First-principles data

QSGW with the vertex run on wurtzite BeTe in P6₃mc finished: vertex-corrected QSGW band gap = 3.42 eV, minimum direct band gap from QSGW with vertex corrections = 4.04 eV; vs experiment: BeTe (F-43m): band gap = 2.8 eV (indirect), smallest direct gap = 4.1 eV (298 K)
QSGW with the vertex run on Be3SiAs2Se2 in P-4m2 finished: vertex-corrected QSGW band gap = 2.69 eV, minimum direct band gap from QSGW with vertex corrections = 2.69 eV
QSGW with the vertex run on Bi₂Ti₂O₇ in Cc finished: vertex-corrected QSGW band gap = 4.40 eV, minimum direct band gap from QSGW with vertex corrections = 4.65 eV; vs experiment: Bi2Ti2O7 (Fd-3m): band gap = 2.9 eV (powder); Bi2Ti2O7 (pyrochlore, Fd-3m): band gap = 2.8 eV (approximate)
QSGW with the vertex run on 3R-MoSe2 in R3m finished: vertex-corrected QSGW band gap = 1.30 eV, minimum direct band gap from QSGW with vertex corrections = 1.78 eV; vs experiment: MoSe2 (P63/mmc): smallest direct gap = 1.55 eV (single crystal, 300 K, A exciton transition energy, exciton binding not added, piezoreflectance); MoSe2 (R3m): optical gap = 1.54 eV (nanostructure, 1 layer, photoluminescence)
QSGW with the vertex run on Ba₂SbI in R3̄m finished: vertex-corrected QSGW band gap = 2.15 eV, minimum direct band gap from QSGW with vertex corrections = 2.22 eV
QSGW with the vertex run on Cd₂TeSe in P4̄m2 finished: vertex-corrected QSGW band gap = 1.81 eV, minimum direct band gap from QSGW with vertex corrections = 1.81 eV
QSGW with the vertex run on ZnAl₂GeSb₄ in I4̄ finished: vertex-corrected QSGW band gap = 0.80 eV, minimum direct band gap from QSGW with vertex corrections = 0.98 eV
QSGW with the vertex run on GaSeCl in P3̄m1 finished: vertex-corrected QSGW band gap = 4.13 eV, minimum direct band gap from QSGW with vertex corrections = 4.13 eV
QSGW with the vertex run on Na₂PdTeSe in Imm2 finished: vertex-corrected QSGW band gap = 0.84 eV, minimum direct band gap from QSGW with vertex corrections = 1.86 eV
QSGW with the vertex run on BaPbF₆ in R3̄ finished: vertex-corrected QSGW band gap = 8.51 eV, minimum direct band gap from QSGW with vertex corrections = 8.89 eV
QSGW with the vertex run on (HXe)(CN) in R3m finished: vertex-corrected QSGW band gap = 6.78 eV, minimum direct band gap from QSGW with vertex corrections = 6.85 eV
QSGW with the vertex run on delafossite AgGaO₂ in R3̄m finished: vertex-corrected QSGW band gap = 2.70 eV, minimum direct band gap from QSGW with vertex corrections = 4.34 eV; vs experiment: band gap = 2.38 eV (α, delafossite); AgGaO2 (β, cristobalite structure, Pna21): band gap = 2.18 eV